The neutral Si vacancy (V_Si) in trigonal ordered Sn₀.₁₂₅Ge₀.₇₅Si₀.₁₂₅ [P3m1] (simulation box of 32 atoms) was studied in GFN1-xTB (tight binding), where its near-Fermi-level density of states (DOS, window half-width ≈ 0.4 eV) equals 0.314 states/eV per atom. Experimentally, bulk SiC (cubic, F-43m) has a smallest direct gap of 6.0 eV (300 K). Within DFT (PBE), the (110) surface of 3C-SiC [F-43m] (9.2 Å film, hydrogen-capped) is found to have a calculated min. direct gap of 2.012 eV. In experiments on SnSe (orthorhombic (GeS-type, Pnma)), the electron affinity is 4.03 eV ((100) face, photoemission plus optical absorption). Within optB86b-vdW, a nanosheet of α-tin(II) selenide (2-layer-thick film) is found to have an E_vac − E_CBM of 3.7 eV. As measured, SnS (Pnma) has an electron affinity of 3.65 eV (single crystal, 300 K, XPS and IPES). Within HSE06@PBE, a (0 1 0)-oriented surface of orthorhombic tin(II) sulfide (SnS) [Pnma] (thickness t = 4.0 Å) is found to have an E_vac − E_CBM of 3.7 eV. cubic MgLaAuAl [F-43m] was studied in revPBE, where its near-Fermi-level density of states (DOS, window half-width ≈ 0.2 eV) equals 0.437 states/eV per atom, its mean Fermi velocity ⟨vF⟩ equals 6.694 10⁵ m/s, its Voigt–Reuss–Hill shear modulus equals 17.69 GPa, its polycrystalline Young's modulus (Hill) equals 48.12 GPa, its elastic modulus C11 equals 74.41 GPa and its elastic modulus C12 equals 48.72 GPa. Within DFT (PBEsol), a Te atom occupying a P lattice site (Te_P) (site 1 of 2) in monoclinic GaAl₄P₂Sb₃ [Cm] (1/6 substitution) is found to have a lattice parameter a of 7.310 Å, a b-axis lattice constant of 4.208 Å, a cell length c of 17.14 Å, an average distance from the dopant site to its 4 nearest neighbors of 2.768 Å and a relative variation of the volume per atom of 2.744 %. A neutral Al vacancy (site 5 of 6) in TiTa2NbAl12 [Pmmm] (32-atom cell, from the pure elements) was studied in DFT (PBEsol), where its defect formation enthalpy ΔHf equals 2.4 eV. Within DFT (PBE), a (0 0 1)-oriented surface of monoclinic aluminium tantalate (AlTaO₄) [C2/m] (thickness t = 12.4 Å) is found to have a surface energy per unit area of 0.7 J/m2. A (11-20)-oriented surface of trigonal dicalcium nitride hydride (Ca₂NH) [P-3m1] (thickness t = 10.4 Å) was studied in DFT (PBEsol), where its distance between the top and bottom atomic planes of the slab equals 8.500 Å and its shortest interatomic contact equals 2.170 Å. Within DFT (PBE), a (100) slab of ordered Mg₀.₅Zn₀.₅F₂ (approximately 13 Å in thickness, {110}-oriented with respect to the parent tetragonal axes) is found to have an E_vac − E_CBM of 4.7 eV. Within HSE06 hybrid DFT, In substituting for Mn in a sheet of MnNiCl4 (25% In) is found to have a calculated occupied-unoccupied gap of 0.470 eV, a M_tot per cell of 22 μ_B and a maximum local spin moment of 4.550 μ_B. A (11-20)-oriented surface of rhombohedral sodium yttrium sulfide (NaYS₂) [R-3m] (thickness t = 6.0 Å) was studied in PBE0@PBE, where its calculated min. direct gap equals 3.642 eV. Within rev-vdW-DF2, WMoO6 [Amm2] is found to have a calculated Eg of 0.2 eV. A Pt atom occupying a Rh lattice site (Pt_Rh) in rhombohedral MoRh [R-3m] (-1% (0001) biaxial strain ({111} of the parent cubic lattice), 1 out of 16 replaced) was studied in DFT (PBEsol), where its near-Fermi-level density of states (DOS, window half-width ≈ 0.4 eV) equals 0.945 states/eV per atom. rhombohedral ordered InP₀.₅Sb₀.₅ [R-3m] was studied in MACE-MPA-0 (machine-learned potential), where its elastic modulus C44 equals 34.89 GPa, its ν_VRH equals 0.324, its longitudinal wave velocity of the polycrystalline aggregate equals 3.635 km/s, its polycrystalline shear wave velocity equals 1.856 km/s and its Debye characteristic temperature from elastic data equals 211.9 K. trigonal Zn₅CdSe₃Te₃ [P31m] was studied in DFT (PBEsol), where its formation energy per atom equals -0.5 eV per atom.